DFT results

copper chromium disulfide (#160) was studied in hybrid DFT (HSE06), where its net magnetization equals 0.75 Bohr magnetons per atom.
Within DFT (r2SCAN), a (101)-oriented surface of europium iron arsenide (#139) (11.0 Å film) is found to have a net magnetization of 2.29 Bohr magnetons per atom.
Within DFT (PBEsol), Si substituting for Al (4-fold site) in RuCuAl4 (R-3m) (1 in 16) is found to have a substitutional energy of -0.14 eV.
C substituting for N (next to 6 Ta) in TaWN2 (Pmm2) (1 in 12) was studied in DFT (r2SCAN), where its substitutional energy equals 0.51 eV.
The (110) surface of CdO (Fm-3m) (11.7 Å film) was studied in LAK (remark: doubtful: it includes the strain energy of another functional's geometry), where its surface energy per unit area equals 1.40 J/m2. In the lab, CdO (Fm-3m) shows a mean surface energy of 0.5 J/m² (rough surface enthalpy from heat of dissolution of powder, heat of solution calorimetry).
A nanosheet of GeSb₂Se₂Te₂ was studied in DFT (PBEsol) (remark: doubtful), where its valence band maximum below the vacuum level equals 5.80 eV.
Within r2SCAN+rVV10, a (010)-oriented surface of Ir₂MoZrSi₂ (#26) (21.7 Å film) is found to have an average DOS within approximately ±0.2 eV of the Fermi level of 0.525 states/eV per atom.
Br substituting for Te in SnTe2 (Pa-3) (1 in 16) was studied in DFT (r2SCAN) (remark: doubtful: it includes the strain energy of another functional's geometry), where its substitutional energy equals -1.25 eV.
Within DFT (r2SCAN), a S atom occupying an As lattice site (S_As) (next to 3 Al and 1 In) in ordered In₀.₆Al₀.₄P₀.₄As₀.₆ (#8) (11.1% S) is found to have a lattice parameter along the a axis of 13.80 Å, a cell length b of 4.116 Å, a unit cell dimension c of 10.06 Å, an avg. dopant–NN distance (4 neighbors) of 2.539 Å and a relative change in volume per atom of -0.049 %.
NiPd3Ge2Si2 (Pm) was studied in PET-OMat-S (machine-learned potential), where its G_Hill equals 46.97 GPa, its Hill-averaged Young's modulus equals 126.3 GPa, its highest Gamma-point phonon wavenumber of the calculated cell equals 355.6 cm⁻¹ and its ΔE_mix vs. Pmc21 Ni₂GeSi and Pmc21 Pd₂GeSi equals 21.54 meV atom⁻¹.
Within DFT (PBE), a slab model of the (010) surface of ordered NiGe₀.₅Si₀.₅ (about 12 Å thick (on the ordered crystal's own axes), with Ti for the outermost Ge) is found to have a net magnetization of 0.05 Bohr magnetons per atom.
Within optB86b-vdW, a (100)-oriented surface of orthorhombic bismuth selenide (#62) (5.8 Å film) (remark: doubtful: it includes the strain energy of another functional's geometry) is found to have a surface energy per unit area of 0.25 J/m2.
A (111)-oriented surface of L12 Pt₃Mn (#221) (4.4 Å film) was studied in DFT-LDA, where its work function φ equals 5.56 eV.
Within hybrid DFT (HSE06), the neutral As vacancy (V_As) in Sr₂CsAsCl₂ (#187) (24-atom cell) is found to have a theoretical largest energy gap near the Fermi level of 0.464 eV and a theoretical E_LUMO − E_HOMO of 0.000 eV.
A (0001)-oriented surface of alpha-quartz silica (9.1 Å film) was studied in DFT (r2SCAN), where its theoretical E_gap equals 4.31 eV. In the lab, bulk SiO2 (quartz, P3121) shows a band gap of 9.0 eV (approximate).
A (11-20)-oriented surface of CuPt-ordered In₀.₅Al₀.₅P (#160) (4.0 Å film) was studied in GLLB-SC, where its theoretical minimum direct band gap equals 3.517 eV. As measured, In0.5Al0.5P (alloy, F-43m) has a smallest direct gap of 2.61 eV (film, 6e+17 carriers per cm³, p-type cladding layer in laser structure, photoreflectance).
ordered CdGe₀.₅Si₀.₅O₃ (#146) was studied in DFT (PBEsol), where its CBM effective mass equals 0.23 m0.
A (110)-oriented surface of sodium hydride (#225) (11.9 Å film) was studied in DFT (r2SCAN), where its theoretical minimum direct band gap equals 4.154 eV.
A (11-20)-oriented surface of hexagonal vanadium diboride (4.5 Å film) was studied in MS2, where its theoretical E_gap equals 0.00 eV. When bulk VB2 (P6/mmm) is measured, the band gap is 0 eV (a metal, no gap).
A nanosheet of Ga₃Te₂Se (#8) (1 layer) was studied in DFT-LDA (remark: doubtful: it includes the strain energy of another functional's geometry), where its heat of formation equals -0.32 eV atom⁻¹.
A (001)-oriented surface of cesium triiodide (#62) (15.7 Å film) was studied in DFT (r2SCAN), where its average nearest-neighbour interatomic distance equals 3.154 Å, its separation of the film's two opposite outermost atomic planes equals 15.21 Å and its separation of the closest pair of atoms equals 2.827 Å.
Within DFT (PBE), HfSi₂N₄ (#11) (remark: doubtful: it includes the strain energy of another functional's geometry) is found to have a heat of formation of -1.14 eV atom⁻¹.
WNbTaSe₆ (#8) was studied in PBE+D3(BJ) (remark: doubtful: the average over energy may be far from the value at the Fermi level itself, and can even change the other way), where its average DOS within approximately ±0.4 eV of the Fermi level equals 0.398 states/eV per atom.
Within DFT-LDA, InGa3N4 (P3m1) is found to have a theoretical largest energy gap near the Fermi level of 0.709 eV and a theoretical E_LUMO − E_HOMO of 0.709 eV. When InGa3N4 (alloy, P63mc) is measured, the band gap is 2.55 eV (film, 105 nm, 295 K, optical transmission).
A (11-20)-oriented surface of ilmenite sodium bismuthate (#148) (8.4 Å film) was studied in DFT (PBEsol), where its conduction band minimum below the vacuum level equals 5.93 eV.
Within MACE-MPA-0 (machine-learned potential), Al₂AgNi (#166) is found to have a K0 of 101 GPa.
Within DFT (PBEsol), a F atom occupying an O lattice site (F_O) in rutile-type iridium oxide (1 in 16) (remark: doubtful: it includes the strain energy of another functional's geometry) is found to have a substitutional energy of 0.57 eV.
A nanosheet of Bi₃Se₄ was studied in DFT (r2SCAN), where its average DOS within approximately ±0.4 eV of the Fermi level equals 0.331 states/eV per atom.
A sheet of W2MoS6 (Cm) (2 layers) was studied in DFT-LDA (remark: doubtful), where its valence band maximum below the vacuum level equals 5.48 eV.
Within DFT (PBEsol), a neutral native Li interstitial (Liᵢ) in bcc lithium (54-atom cell, from the pure elements) (remark: doubtful) is found to have a defect formation enthalpy ΔHf of 0.55 eV.
Within DFT (PBE), a (11-20)-oriented surface of Zn₃SSeTe (#156) (6.1 Å film) is found to have a theoretical minimum direct band gap of 1.924 eV.
orthorhombic perovskite sodium antimonate was studied in HSE06@PBE, where its theoretical minimum direct band gap equals 2.992 eV. Measurements on NaSbO3 (ilmenite, R-3) find a band gap of 3.6 eV.